Simulation summary

TaNbMo5P7 (P3m1), As substituting for P (site 2 of 7), 1 in 21 | optB88-vdW | electronic density of states near the Fermi level (within about 0.4 eV): 0.439 states/eV per atom
Ti2C (I41/amd) | HSE06 hybrid DFT | electronic density of states near the Fermi level (within about 0.4 eV): 0.343 states/eV per atom
Ag2Cu5 (I4/mmm), (100) surface, 6.9 Å film | r2SCAN meta-GGA | mean nearest-neighbour (NN) spacing: 2.492 Å | slab thickness between the outermost nuclei: 5.683 Å | closest atom–atom distance: 2.372 Å
Ti₃Nb₃Ge₄ (Amm2), neutral germanium monovacancy (V_Ge) (site 2 of 3), pure-element reservoirs, 40-atom supercell | HSE06 hybrid DFT (remark: doubtful: it includes the strain energy of another functional's geometry) | formation energy: 3.29 eV
Ni₈InSn₂ (Immm), (001) facet, d_slab = 10.9 Å | HSE06 hybrid DFT | calculated electronic band gap: 0.00 eV
HfS₂ (R-3m) | HSE06+D3 | calculated electronic band gap: 1.86 eV [experimental value: HfS2 (P-3m1): band gap 1.96 eV (indirect)]
Ti₅Sb₃ (P6₃/mcm) | r2SCAN meta-GGA | electronic density of states near the Fermi level (within about 0.4 eV): 0.752 states/eV per atom | spin polarization near EF: 13.18 % | maximum spin magnetic moment on a single atom: 0.526 Bohr magnetons
kieserite-type H₂NiSeO₅ | GGA-PBEsol | lowest photon energy hν with α ≥ 10 μm⁻¹: 3.071 eV | reflectivity at 589 nm: 11.96 % | refractive index at a wavelength of 589 nm: 2.015 | 589 nm extinction coefficient: 0.255 | refractive index at a wavelength of 193 nm: 1.714 | 193 nm extinction coefficient: 0.721
K2MgH4 (I4/mmm) | PBEsol+D3(BJ) | mean atomic volume: 14.6 Å^3/atom [experimental value: volume 15.82 Å³/atom (diffraction)]
Au₄Cu (I4/m) | vdW-DF-cx (remark: doubtful: it includes the strain energy of another functional's geometry) | E_f: 0.01 eV atom⁻¹
Sc6Se5S (C2/m), (010) surface, 17.1 Å film | GGA-PBEsol | calculated electronic band gap: 0.00 eV
LaY₃Cu₄S₄Te₄ (P1) | HSE06 hybrid DFT | mean separation ⟨d⟩ between lanthanum and its 4 closest neighbors: 2.924 Å